Computed values

As measured, CdO (Fm-3m) has a zone-centre LO phonon of 527 cm⁻¹ (cubic). We ran rev-vdW-DF2 on CdO (space group Fm-3m) (remark: the same as its TO mode, since it is a metal in this method) and found that its LO(Γ) frequency is 250 cm-1.
As measured, Tl2S (R3) has a volume of 28.91 Å³/atom (diffraction). We ran revTPSS on thallous sulfide (space group R3) and found that its volume per atom is 29.0 Å3/atom.